First-principles data

crystal	symmetry	system	functional	remark	cell volume per atom [A^3/atom]	experiment
tetragonal Rh2Sc3Ti	P4mm	-	r²SCAN+SOC	-	18.5	-
trigonal Au2Ca2PSb	P3m1	-	DFT (PBEsol)	-	22.3	-
rhombohedral AgCTaTi	R3m	-	PET-MAD-S 1.6 (machine-learned potential)	-	14.4	-
tetragonal CoSb2	I4/mcm	-	r²SCAN+rVV10	-	18.9	-
orthorhombic AlGa3P2Sb2	Cmm2	-	HSE06 hybrid DFT	-	24.5	-
NbNi3	Fmmm	-	r²SCAN+rVV10	-	11.9	NbNi3 (Pmmn): volume 12.32 Å³/atom (diffraction)
trigonal Co2Sb2Ta	P-3m1	-	optB86b-vdW	-	20.2	-
trigonal AgAlS2	P3m1	-	DFT (PBEsol)	-	17.9	volume 18.14 Å³/atom (diffraction)
tetragonal Ge2Si3Sn	I-4m2	-3.6% uniaxial strain along [001]	r2SCAN meta-GGA	-	22.7	-
orthorhombic Ag3Cu3La4Pt2	Fmm2	-	HISS	doubtful: it relaxed to a cell whose proportions differ from the given one's by over 8%	23.3	-
Sc3Sn	P63/mmc	-	DFT-LDA	-	21.2	-
orthorhombic Ir5V3	Amm2	-	HSE06 hybrid DFT	-	13.5	-
monoclinic Ag2AuCl6Rb3	C2/m	-	BEEF-vdW	-	44.1	-
trigonal AlB7N8	P3m1	-0.5% biaxial strain in the (0001) plane	r2SCAN meta-GGA	-	6.4	-
LiZn2AlO4	I-42m	-	rMS-RPBEl	-	11.4	-
PdAu3	I4/mmm	-	DFT-LDA	-	16.0	-
W2RuPt	P4/mmm	-	DFT-LDA	-	14.5	-
orthorhombic Ag2CCs2Si3	Pmm2	-	r2SCAN meta-GGA	-	44.6	-
tetragonal NiSiY	P4/nmm	-	vdW-DF-cx	-	17.4	-
ZrPd2Au	I4/mmm	-	HISS	-	16.6	-
orthorhombic AsGa5N2P2	Imm2	-	r2SCAN meta-GGA	-	16.6	-
DyAg3Ga2	P6/mmm	-	DFT (PBEsol)	-	19.1	-
orthorhombic Pt2SrYZn	F222	-	r2SCAN meta-GGA	-	22.9	-
monoclinic Ba2Cu2HfS5	C2/m	-	MACE-MPA-0 (machine-learned potential)	-	22.8	-